Nd(SeO3)Cl (Pnma): calculated and measured properties

Volume: calculated: r²SCAN 16.99 Å³/atom | lab: 16.87 Å³/atom (diffraction)